Computed values

## orthorhombic Cd₃ZnSTe₃ in Amm2
HISS results
calculated band gap Eg: 1.2 eV

## tetragonal Ru₂Rh in I4/mmm
DFT (LDA) results
calculated band gap Eg: 0.0 eV

## triclinic CaMg₂Al₂Se₆ in P1
DFT-PBEsol results
calculated band gap Eg: 1.9 eV

## pyrite-type SnO₂, [110]–[001] shear strain: +2.25%
DFT-HSE06 results
calculated band gap Eg: 2.6 eV
experiment: unstrained SnO2 (P42/mnm): band gap 3.6 eV (300 K, optical)